Simulation summary

trigonal Ta3RuVN5 (space group P3m1) | MACE-MPA-0 (machine-learned potential) (remark: without LO-TO splitting) | highest zone-center phonon frequency: 534 cm-1
hexagonal RbCaAt3 (space group P6_3/mmc), with the lattice vectors of CsCaAt3 | r2SCAN+D3(BJ)-ATM (remark: without LO-TO splitting) | highest zone-center phonon frequency: 230 cm-1
FeB-type titanium monosilicide, +1% biaxial strain in (001), no Poisson relaxation | HSE06 (remark: without LO-TO splitting) | highest zone-center phonon frequency: 455 cm-1
tetragonal CoCuAl2 (space group P4/mmm) | PBEsol (remark: without LO-TO splitting) | highest zone-center phonon frequency: 363 cm-1
trigonal RbMgInBr6 (space group P312) | PET-OMAD-S (machine-learned potential) (remark: without LO-TO splitting) | highest zone-center phonon frequency: 254 cm-1
tetragonal ScSbSe (space group P4/nmm), +3% uniaxial strain parallel to [001] | r²SCAN (remark: without LO-TO splitting) | highest zone-center phonon frequency: 247 cm-1
rhombohedral LuSc3O6 (space group R3), with the lattice vectors of LaSc3O6 | PBEsol (remark: without LO-TO splitting) | highest zone-center phonon frequency: 592 cm-1
Li2InGaSe4 (space group I-4) | r2SCAN+D3(BJ) (remark: without LO-TO splitting) | highest zone-center phonon frequency: 370 cm-1
rock-salt hafnium carbide, +3% biaxial strain in (111), no Poisson relaxation | PBEsol (remark: without LO-TO splitting) | highest zone-center phonon frequency: 401 cm-1
tetragonal CuCd2AlS4 (space group I-4) | r²SCAN (remark: without LO-TO splitting) | highest zone-center phonon frequency: 435 cm-1
hexagonal LiICl2 (space group P6_3/mmc) | HSE06 (remark: without LO-TO splitting) | highest zone-center phonon frequency: 300 cm-1
cubic MgAuIn (space group F-43m) | LDA (remark: without LO-TO splitting) | highest zone-center phonon frequency: 214 cm-1
rhombohedral ordered TiGa0.5Al1.5 (space group R-3m) | r²SCAN (remark: without LO-TO splitting) | highest zone-center phonon frequency: 546 cm-1
cubic WCu3 (space group Pm-3m), with the lattice vectors of WRu3 | HSE06 (remark: without LO-TO splitting) | highest zone-center phonon frequency: 176 cm-1
rhombohedral MgZn3S2Te2 (space group R3m) | PBEsol (remark: without LO-TO splitting) | highest zone-center phonon frequency: 329 cm-1
cubic In4BiSb3 (space group P-43m) | vdW-DF2 (remark: without LO-TO splitting) | highest zone-center phonon frequency: 139 cm-1
trigonal ordered Sc0.5In0.5N (space group P3m1) | PBEsol (remark: without LO-TO splitting) | highest zone-center phonon frequency: 561 cm-1
hexagonal ScInS2 (space group P6_3/mmc), -4.5% biaxial strain in (0001), no Poisson relaxation | PBEsol+D3(BJ)-ATM (remark: without LO-TO splitting) | highest zone-center phonon frequency: 406 cm-1
cubic lithium fluoride (LiF) (space group Fm-3m) | PBEsol (remark: without LO-TO splitting) | highest zone-center phonon frequency: 315 cm-1; vs experiment: highest zone-centre phonon = 305.2 cm⁻¹
monoclinic BaSrAg2S2Se (space group Cm), at a pressure of 2 GPa | PBEsol (remark: without LO-TO splitting) | highest zone-center phonon frequency: 278 cm-1
monoclinic Ni2Cl5F3 (space group Cm), with the lattice vectors of Pd2Cl5F3 | PBEsol (remark: without LO-TO splitting) | highest zone-center phonon frequency: 629 cm-1
trigonal SrBeSbH (space group P3m1) | r²SCAN (remark: without LO-TO splitting) | highest zone-center phonon frequency: 1512 cm-1
Ta4Ti2C3 (space group P3m1) | PET-OMAD-S (machine-learned potential) (remark: without LO-TO splitting) | highest zone-center phonon frequency: 664 cm-1
Ag2ZnSiS4 (space group Pmn21), +2% biaxial strain in the (001) plane, other dimensions held | PBEsol (remark: without LO-TO splitting) | highest zone-center phonon frequency: 500 cm-1
orthorhombic Ti2TaAl3 (space group Cmmm) | PBEsol (remark: without LO-TO splitting) | highest zone-center phonon frequency: 320 cm-1
orthorhombic ZrRuSi (space group Pnma) | PET-OMAD-S (machine-learned potential) (remark: without LO-TO splitting) | highest zone-center phonon frequency: 396 cm-1
trigonal TlBiCl6 (space group P312), with the lattice vectors of InBiCl6 | vdW-DF (remark: without LO-TO splitting) | highest zone-center phonon frequency: 242 cm-1
15R-silicon carbide (space group R3m), +0.8% equibiaxial strain in (11-20) | r²SCAN (remark: without LO-TO splitting) | highest zone-center phonon frequency: 928 cm-1; vs experiment: unstrained SiC (15R, R3m): highest zone-centre phonon = 965 cm⁻¹ (Raman)
chalcopyrite zinc tin nitride, at a pressure of 5 GPa | SevenNet-l3i5+D3(BJ) (machine-learned potential) (remark: without LO-TO splitting) | highest zone-center phonon frequency: 679 cm-1
PbMg4SeTe4 (space group I4/mmm), at 2 GPa | r²SCAN (remark: without LO-TO splitting) | highest zone-center phonon frequency: 229 cm-1
YRu2Ge2 (space group I4/mmm) | r²SCAN (remark: without LO-TO splitting) | highest zone-center phonon frequency: 295 cm-1
orthorhombic tantalum pentoxide (Ta2O5) (space group Pmmn), at a pressure of 5 GPa | PBEsol (remark: without LO-TO splitting) | highest zone-center phonon frequency: 1033 cm-1